Formula; Space group; Case; Functional; Remark; Computed band gap [eV]; measured
(10-10) L11 NiCu surface; -; thickness t = 4.2 Å; DFT-PBEsol; -; 0.0; -
alpha-tin(II) selenide; -; ultrathin sheet, 4L; HSE06@PBE; -; 1.1; SnSe (alpha phase, Pnma): band gap = 1.4 eV (few layers, film, 6 layers, 4.2 K, scanning tunneling spectroscopy)
(010) Si2GeN4 surface; #11; thickness t = 4.5 Å; PBE+D3; -; 0.6; -
MgCdAlIn3S8; #160; -; DFT-PBE; -; 1.6; -
(11-20) Ga2AlAs3 surface; #156; thickness t = 4.0 Å; hybrid DFT (HSE06); -; 2.4; -
Bi2SbAsS4I4; Pm; -; HSE06@PBE; -; 2.0; -
Zr2CN; P4/nmm; -; DFT-PBEsol; -; 0.0; -
(100) MoPtNi surface; #44; thickness t = 6.7 Å; DFT (r2SCAN); -; 0.0; -
calcium monosilicide; -; film with its surfaces parallel to the (001) planes, ~8 Å thick, outermost Ca replaced by Sr; WC; -; 0.0; -
Pb3Sn2SSe4; R3m; -; hybrid DFT (HSE06); -; 0.4; -
3R-MoSSe; R3m; sheet, 4 layers; hybrid DFT (HSE06); doubtful: the step to a band edge, which was taken from another method's bands, may not hold here; 0.0; MoSSe (P3m1): optical gap = 1.78 eV (film, 1 layer, 0 K, photoluminescence of the neutral exciton)
(100) beta-NaFeO2-type zinc germanium nitride surface; -; thickness t = 5.4 Å; HSE06@PBE; -; 2.7; bulk ZnGeN2 (Pna21): band gap = 3.2 eV
Zn4Si3GeN8; #1; -; DFT-PBEsol; -; 3.1; -
platinum(IV) sulfide; #164; ultrathin sheet, 1-layer-thick film; hybrid DFT (HSE06); -; 2.7; PtS2 (1T layered, P-3m1): band gap = 1.03 eV (few layers, film, 3.8 nm, 77 K, STS)
K2PtC2; -; film with its surfaces parallel to the (11-20) planes, thickness: approx. 10 Å, indexing: ordered cell; HSE06@PBE; -; 1.5; -
(100) SnSi3 surface; #12; 13.2-Å-thick slab passivated with hydrogen; DFT-PBEsol; -; 0.8; -
Ge2N2O; #44; -; B3LYP; -; 4.2; -
CdTeMoO6; #113; -; PBE0@PBE; -; 5.2; band gap = 3.59 eV (tetragonal)
(110) SnSiO4 surface; #20; thickness t = 15.8 Å; PBE0@PBE; -; 5.0; -
(11-20) yttrium orthoaluminate surface; #167; thickness t = 8.0 Å; DFT-PBE; -; 3.9; -
rubidium tetrachlorocadmate; #139; -; DFT-PBE; -; 3.3; -
Mg2ZnHgSeTe3; #39; -; HSE06+D3(BJ); -; 1.6; -
MnNiO2; P4/mmm; (110) surface, 8.7 Å film; DFT (LDA); not the ground state; 0.0; -
MgZnTe2; Cm; -; GLLB-SC; -; 2.3; -